First-principles data

Formula & Space group & Case & lab value & Functional & Remark & Result \\
\hline
cubic SnCaO$_3$ & - & - & volume = 12.28 Å³/atom (diffraction) & DFT (PBE) & - & volume per atom 13.4 Å^3/atom \\
NaBrF & I4/mmm & - & - & DFT (LDA) & without LO-TO splitting & ω$_{max}$(Γ) 365 cm-1 \\
VN & P63mc & on the lattice of AlN & - & WC & - & mean density of states in a window of roughly ±0.2 eV centred on E$_F$ 0.818 states/eV per atom; ⟨v$_F$⟩ 3.174 10⁵ m/s \\
Ge-III & - & - & Ge (Fd-3m): highest zone-centre phonon = 300 cm⁻¹ (at room temperature, by Raman spectroscopy, on intrinsic Ge) & DFT (PBEsol) & without LO-TO splitting & ω$_{max}$(Γ) 283 cm-1 \\
OsFeSr$_2$O$_6$ & Fm-3m & - & - & DFT (PBE) & doubtful & magnetization M 0.61 μ_B/atom \\
PtNiSi & F-43m & - & - & DFT (PBEsol) & - & formation energy from the elements -0.22 eV per atom \\
Bi$_2$MnS$_4$ & - & sheet, -0.5% biaxial strain in its plane & - & AM05 & - & VBM depth below vacuum 5.36 eV \\
NiPtCoAl & Pmmm & -2% uniaxial strain along [001] & - & DFT (PBE) & - & mean density of states in a window of roughly ±0.2 eV centred on E$_F$ 1.001 states/eV per atom; ⟨v$_F$⟩ 2.405 10⁵ m/s; spin polarisation of the electronic states near the Fermi level -60.92 %; largest on-site spin moment 1.280 μ_B \\
NiCo$_2$RuSi$_4$ & R-3m & - & - & DFT (PBEsol) & - & mean density of states in a window of roughly ±0.2 eV centred on E$_F$ 0.389 states/eV per atom \\
La$_2$TeO$_6$ & R-3 & - & La2TeO6 (P212121): band gap = 4.3 eV (powder, diffuse reflectance) & HSE06@PBE & - & calculated minimum direct energy gap 5.997 eV \\
AgIn4 & I4/mmm & - & - & DFT (r2SCAN) & - & mean density of states in a window of roughly ±0.2 eV centred on E$_F$ 0.349 states/eV per atom \\
Ta$_4$N$_5$ & I4/m & +2% biaxial strain in the (110) plane, other dimensions held & - & DFT (PBEsol) & - & mean distance to the closest neighbouring atom 2.128 Å; minimum distance from N to its nearest neighbors 2.086 Å; maximum distance from N to its first-shell neighbors 2.230 Å \\
HfSnSSe3 & P3m1 & +2% biaxial strain in the (0001) plane & - & TPSS & - & electron effective mass 0.42 m₀ \\
bcc Ta & - & - & - & RPBE & - & mean density of states in a window of roughly ±0.2 eV centred on E$_F$ 1.290 states/eV per atom; ⟨v$_F$⟩ 6.149 10⁵ m/s \\
FeBiLaScO$_6$ & R3 & +0.75% uniaxial strain along [0001] & - & DFT (PBEsol) & not the ground state & largest on-site spin moment 3.668 μ_B; energy difference ΔE with respect to the unstrained lattice 0.259 meV atom⁻¹; σ$_{uniaxial}$ (tensile > 0) 0.759 GPa \\
ScOCl & P4/nmm & - & - & DFT (PBE) & doubtful & volume per atom 18.1 Å^3/atom \\